Calculated properties

Crystal & Symmetry & System & Method & Remark & Result & observed \\
\hline
K₂Bi₈Se₁₃ & P-1, #2 & I_Se center (site 4 of 7), 1 out of 26 & r2SCAN & - & cell length a 4.266 angstrom; lattice constant b 12.37 angstrom; c lattice constant 13.86 angstrom; mean distance between the dopant and its 3 nearest neighbours 3.213 angstrom; ΔV_atom/V_atom 2.129 % & - \\
D022 NbPd₃ & - & Mg_Pd center (site 2 of 2), 1 out of 27 & PBEsol & - & electronic density of states near the Fermi level (within about 0.4 eV) 0.520 states/eV per atom & - \\
Ca6Si2SO & C2/m & - & MACE-MPA-0+D3(BJ) (machine-learned potential) & - & GH 24.64 GPa; polycrystalline Young's modulus (Hill) 63.80 GPa; highest Gamma-point phonon wavenumber of the calculated cell 327.2 cm^-1; VRH Poisson's ratio 0.295; vL (polycrystal) 5.893 km/s; isotropic aggregate VS 3.180 km/s & - \\
ScNbCo4 & F-43m & neutral O interstitial, 24-atom cell, from the pure elements & LDA & doubtful: it includes the strain energy of another functional's geometry & energy of formation -2.69 eV & - \\
CsTiTeSe & Cc & - & HSE06 & - & E_f -1.27 eV per atom & - \\
Pt₂Ni₂Cu₅Al & C2, #5 & (100) slab, 6.3 Å thick film & PBEsol & - & electronic density of states near the Fermi level (within about 0.2 eV) 0.596 states/eV per atom & - \\
CaMgGe & Pnma, #62 & (001) slab, 16.6 Å thick film & PBEsol & - & E_surf 0.91 J m-2 & - \\
CdSb2 & P-3m1 & Pb substituting for Sb, 1 in 18 & HSE06 & - & electronic density of states near the Fermi level (within about 0.4 eV) 0.363 states/eV per atom & - \\
CoGeTe & Pbca & neutral Te vacancy, 24-atom cell & HSE06 & - & theoretical occupied-unoccupied gap 0.194 eV; theoretical width of the largest electronic gap close to EF 0.203 eV & undoped CoGeTe (orthorhombic, Pbca): band gap = 0.6 eV (approximate) \\
TiMo₂S₆ & Cm, #8 & - & LDA & doubtful: it includes the strain energy of another functional's geometry & E_f -1.16 eV per atom & - \\
Co₂Pt₂Cu₃ & R3m, #160 & Ni_Pt center (next to 3 Co, 3 Cu and 6 Pt), 25% Ni substitution & GAM & - & electronic density of states near the Fermi level (within about 0.4 eV) 0.936 states/eV per atom; degree of spin polarisation around EF -64.02 %; total spin magnetic moment of the cell 8.298 μ_B; maximum site-projected spin moment 1.984 μ_B & - \\
MgCo₂BiO₆ & R3, #146 & Co_Mg⁰ center, 40-atom cell, chemical potentials of the pure elements & r2SCAN & doubtful & energy of formation 3.57 eV & - \\
Zr₂Zn₃ & P4/mbm, #127 & V_Zr⁰ center, 30-atom supercell & r2SCAN & - & electronic density of states near the Fermi level (within about 0.4 eV) 0.613 states/eV per atom & - \\
SrBeAsH & P3m1, #156 & (11-20) slab, 4.0 Å thick film & r2SCAN & - & EA 2.30 eV & - \\
YClBr2 & C2/m & sheet, 5 layers & HISS & - & theoretical band gap Eg 5.64 eV & - \\
Hf₄TiS₄Se₆ & P3m1, #156 & - & r2SCAN+D3(BJ) & - & cell length a 3.664 angstrom; c lattice constant 30.21 angstrom & - \\
PtPdTe₂Se₂ & Pc, #7 & Te_Se⁰ center (next to 1 Pd, 2 Pt and 1 Te), 24-atom cell, chemical potentials of the pure elements & optB86b-vdW & doubtful: it includes the strain energy of another functional's geometry & energy of formation -0.01 eV & - \\
IrInO4 & P2/c & (001) surface, 5.3 Å film & HSE06 & doubtful & EA 5.63 eV & - \\
stibnite antimony trisulfide & - & Ge_Sb center (3-fold site), 1 out of 16 & r2SCAN+D3(BJ) & - & cell length a 11.47 angstrom; lattice constant b 3.821 angstrom; c lattice constant 11.20 angstrom; mean distance between the dopant and its 3 nearest neighbours 2.298 angstrom; ΔV_atom/V_atom -0.235 % & - \\
CrMo₃C₂ & Fmm2, #42 & - & r2SCAN & - & E_f 0.25 eV per atom & - \\
LuCo₂Ge₂ & I4/mmm, #139 & (100) slab, 3.9 Å thick film & HSE06 & - & electronic density of states near the Fermi level (within about 0.2 eV) 0.552 states/eV per atom & - \\
La3S4 & I-43d & C substituting for S, 1 in 16 & r2SCAN & doubtful: the average over energy may be far from the value at the Fermi level itself, and can even change the other way & electronic density of states near the Fermi level (within about 0.4 eV) 0.567 states/eV per atom & - \\
CdZn2O3 & I-4m2 & (100) surface, 9.9 Å film & HSE06 & - & E_surf 0.89 J m-2 & - \\
CaMg₆ZnO₈ & P4/mmm, #123 & Liᵢ⁰ center, 32-atom cell, chemical potentials of the pure elements & HSE06 & doubtful: it includes the strain energy of another functional's geometry & energy of formation 4.00 eV & - \\
ScTiCu₄Al₂ & P4/mmm, #123 & Si_Al center (14-fold site), 1 out of 8 & LDA & - & electronic density of states near the Fermi level (within about 0.4 eV) 0.318 states/eV per atom & - \\
WAlO4 & C2/m & - & SOGGA & - & volume 9.9 Å³/atom & volume = 9.78 Å³/atom (diffraction) \\
Ti₅Nb₂Au & I4/mmm, #139 & W_Ti center (next to 8 Ti), 1 out of 20 & r2SCAN & - & electronic density of states near the Fermi level (within about 0.4 eV) 1.319 states/eV per atom & - \\
TiPtS₄ & P-3m1, #164 & Ptᵢ⁰ center, 24-atom cell, chemical potentials of the pure elements & MACE-MPA-0 (machine-learned potential) & doubtful: it includes the strain energy of another functional's geometry & energy of formation 0.49 eV & - \\
Ca₂Mg₃La & P4/mmm, #123 & (101) slab, 11.1 Å thick film & r2SCAN+SOC & - & E_surf 0.79 J m-2 & - \\
Ta₄Al₅ & I4/mmm, #139 & - & HSE06 & - & theoretical band gap Eg 0.00 eV & - \\
HfTaZr & P3m1, #156 & - & PBEsol & - & electronic density of states near the Fermi level (within about 0.4 eV) 1.331 states/eV per atom & - \\
W2Mo13 & P-1 & (110) surface, 8.4 Å film & MACE-MPA-0 (machine-learned potential) & doubtful: a label or description may not fit the structure that was computed & E_surf 3.21 J m-2 & - \\